Computed values

* tetragonal HfRu2As2 in I4/mmm, on the lattice of HfRu2P2: HSE06 (remark: without LO-TO splitting) ω_max(Γ) 452 1/cm
* tetragonal AgAlSiS4 in I-4, +1% biaxial strain in the (001) plane: PBEsol (remark: without LO-TO splitting) ω_max(Γ) 518 1/cm
* InAl4As4Bi in R3m: r2SCAN (remark: without LO-TO splitting) ω_max(Γ) 374 1/cm
* monoclinic Mg2HfO4 in C2/m: PBEsol (remark: without LO-TO splitting) ω_max(Γ) 717 1/cm
* TaNi2Si2 in I4/mmm: PBEsol (remark: without LO-TO splitting) ω_max(Γ) 562 1/cm
* rhombohedral manganese metasilicate in R-3, +0.8% biaxial strain in the (0001) plane: rigid-ion Morse (force field) (remark: without LO-TO splitting) ω_max(Γ) 896 1/cm
* rhombohedral ScC3O6H3 in R3m: PBEsol (remark: without LO-TO splitting) ω_max(Γ) 2961 1/cm
* FrCsPb2F6 in Fm-3m, -2.4% biaxial strain in the (111) plane: PET-MAD-S 1.6 (machine-learned potential) (remark: without LO-TO splitting) ω_max(Γ) 463 1/cm
* tetragonal Rh5Ni in P4/mmm, -2% uniaxial strain along [001]: r2SCAN (remark: without LO-TO splitting) ω_max(Γ) 265 1/cm
* tetragonal Cs2SrF4 in I4/mmm, -1% biaxial strain in the (001) plane: PBEsol (remark: without LO-TO splitting) ω_max(Γ) 385 1/cm
* tetragonal ordered HgS0.75Se0.25 in I4/mmm: r2SCAN (remark: without LO-TO splitting) ω_max(Γ) 237 1/cm
* orthorhombic Zn3Cd2In2S8 in F222, -3.6% biaxial strain in the (001) plane: PBEsol (remark: without LO-TO splitting) ω_max(Γ) 339 1/cm
* C15 TaV2 in Fd-3m, +1.6% biaxial strain in the (111) plane: PBEsol (remark: without LO-TO splitting) ω_max(Γ) 366 1/cm
* orthorhombic ordered Cd0.25Hg0.75Te in Amm2: BEEF-vdW (remark: without LO-TO splitting) ω_max(Γ) 128 1/cm
* Au3AgZn4 in R-3m, at 20 GPa: HSE06 (remark: without LO-TO splitting) ω_max(Γ) 204 1/cm
* monoclinic ordered Zn0.5Cd0.5Ga2O4 in C2/m: r2SCAN (remark: without LO-TO splitting) ω_max(Γ) 701 1/cm
* tetragonal ordered Cd0.2Mg0.8S0.8Se0.2 in I-4m2: r2SCAN (remark: without LO-TO splitting) ω_max(Γ) 401 1/cm
* cubic SrCaPtCu in F-43m, on the lattice of SrCaPtAu: PET-MAD-S 1.6 (machine-learned potential) (remark: without LO-TO splitting) ω_max(Γ) 174 1/cm
* orthorhombic CdZn2S2Se in C222: HISS (remark: without LO-TO splitting) ω_max(Γ) 330 1/cm
* rhombohedral ordered Mg0.5Hg0.5S in R-3m, +1% biaxial strain in the (0001) plane, other dimensions held: r2SCAN (remark: without LO-TO splitting) ω_max(Γ) 384 1/cm
* tetragonal BaLaCuS4 in I4mm: PBEsol (remark: without LO-TO splitting) ω_max(Γ) 303 1/cm
* hexagonal ordered BaZnSi0.5Ge0.5 in P-6m2: HSE06 (remark: without LO-TO splitting) ω_max(Γ) 253 1/cm
* B2 CoZr in Pm-3m: LDA (remark: not the ground state; without LO-TO splitting) ω_max(Γ) 185 1/cm
* trigonal BaLaZn2Si2 in P-3m1, +2% biaxial strain in the (0001) plane, other dimensions held: HSE06 (remark: without LO-TO splitting) ω_max(Γ) 275 1/cm
* tetragonal ZrSn2GeO8 in I-4: SG4 (remark: without LO-TO splitting) ω_max(Γ) 725 1/cm
* monoclinic AuAg2 in C2/m: r2SCAN (remark: without LO-TO splitting) ω_max(Γ) 157 1/cm
* B1 indium arsenide, -4.5% uniaxial strain along [110]: HSE06 (remark: without LO-TO splitting) ω_max(Γ) 130 1/cm; vs measured: unstrained InAs (zinc blende, F-43m): highest zone-centre phonon 218.7 cm⁻¹ (300 K, micro-Raman backscattering)
* orthorhombic Sr2ZrO4 in Pbam: PBEsol (remark: without LO-TO splitting) ω_max(Γ) 620 1/cm
* orthorhombic ordered WSi0.75Ge1.25 in Imm2, at 15 GPa: PBEsol (remark: without LO-TO splitting) ω_max(Γ) 398 1/cm
* NaRa2O6Cl in Fm-3m: r2SCAN+D3(BJ) (remark: without LO-TO splitting) ω_max(Γ) 639 1/cm
* cubic CoPdAs in F-43m: PBEsol (remark: without LO-TO splitting) ω_max(Γ) 244 1/cm
* monoclinic BiSb3S4Te2 in Cm, -1% uniaxial strain along [010]: rVV10 (remark: without LO-TO splitting) ω_max(Γ) 238 1/cm